Computed values

Within TASK, Sc2ZrPd (P4/mmm) (+1% biaxial strain in the (001) plane, other dimensions held) is found to have a density of states within about 0.2 eV of the Fermi energy of 1.005 states/eV per atom and a ⟨v_F⟩ of 3.271 10⁵ m/s.
Cd4OS3 (Pmn21, no. 31) (-1.5% uniaxial strain along [100]) was studied in LC-ωPBE, where its calculated electronic band gap equals 6.68 eV.
ordered V3W0.5Mo0.5 (P4/mmm, no. 123) was studied in SevenNet-l3i5 (machine-learned potential), where its incompressibility equals 215 GPa.
Within PBEsol+U+SOC, Pu2O2S (P-3m1, no. 164) is found to have a magnetic moment of 1.83 μ_B/atom.
gahnite (ZnAl2O4) was studied in evGW0@PBEsol, where its calculated electronic band gap equals 6.92 eV.
Within PBEsol, Ba2CdWO6 (Fm-3m, no. 225) (on the lattice of Ba2MnWO6) is found to have an incompressibility of 187 GPa.
SbGaO2Se (P4mm) (-1.5% biaxial strain in the (001) plane) was studied in HSE06+BSE, where its median of the energy distribution of optical transitions equals 4.740 eV.
Within PET-OMat-S (machine-learned potential), CaRuC (P4/nmm, no. 129) is found to have a ΔH_f of 0.05 eV per atom.
Within r2SCAN, Mg7CuO8 (R-3m, no. 166) is found to have an average volume per atom of 9.3 Å³ per atom.
Within r²SCAN+D3(BJ), MgCl2 (Fm-3m, no. 225) is found to have a calculated electronic band gap of 4.27 eV. In experiments on MgCl2 (R-3m), the band gap is 9.2 eV.
Within HISS, ordered Ga0.25Al0.75P0.5As0.5 (Amm2, no. 38) (-1.6% biaxial strain in the (010) plane) is found to have a calculated min. direct gap of 2.213 eV.
Within BEEF-vdW, Pd7Ag (Fm-3m, no. 225) is found to have a polycrystalline Poisson's ratio ν (Hill average) of 0.366, an isotropic aggregate V_P of 4.130 km/s, a v_t (polycrystal) of 1.900 km/s and a θ_D^el of 252.6 K.
Within AM05, PdNiF6 (R-3, no. 148) (spins up-down-up-down) is found to have a magnetic moment of 0.00 μ_B/atom. When PdNiF6 (LiSbF6 type, R-3) is measured, the saturation moment per atom is 0.177 μB (4.2 K, magnetization vs 1/H).
Within r2SCAN, In3Al2N4As (Imm2) is found to have a distance from indium to the furthest atom in its first coordination sphere of 2.205 angstrom.
Within PBEsol, alpha-Fe is found to have a magnetic moment of 2.09 μ_B/atom. Experimentally, it has a saturation moment per atom of 2.2 μB (bcc).
Na3CrBr6 (P-31c) (on the lattice of Na3CrCl6) was studied in LDA, where its magnetic moment equals 0.30 μ_B/atom.
Within PBEsol, MgTiRh4Zn2 (P4/mmm, no. 123) (P4/mmm order with 67% unlike pairs) is found to have an average volume per atom of 13.7 Å³ per atom.
CsPbCO3H (P-6m2) (at 1.5 GPa) was studied in PBEsol, where its hole conductivity effective mass (directional harmonic mean) equals 0.145 m_0.
Ti2AlN MAX phase (-1.6% uniaxial strain along [0001]) was studied in PBEsol, where its average volume per atom equals 12.8 Å³ per atom.
Cr5Ru3 (Cmmm, no. 65) (on the lattice of Cr5Fe3) was studied in MACE-MPA-0 (machine-learned potential), where its incompressibility equals 322 GPa.
Within r²SCAN+D3(BJ), SrAuSn2 (Cmcm, no. 63) is found to have a density of states within about 0.2 eV of the Fermi energy of 0.313 states/eV per atom.
Within PBEsol, SrY2Cl8 (P4/mmm) is found to have a ΔH_f of -2.32 eV per atom.
CoSnBi (R-3m, no. 166) was studied in rVV10, where its ΔH_f equals 0.13 eV per atom.
TiTaWCo (F-43m, no. 216) was studied in HSE06, where its average volume per atom equals 14.9 Å³ per atom.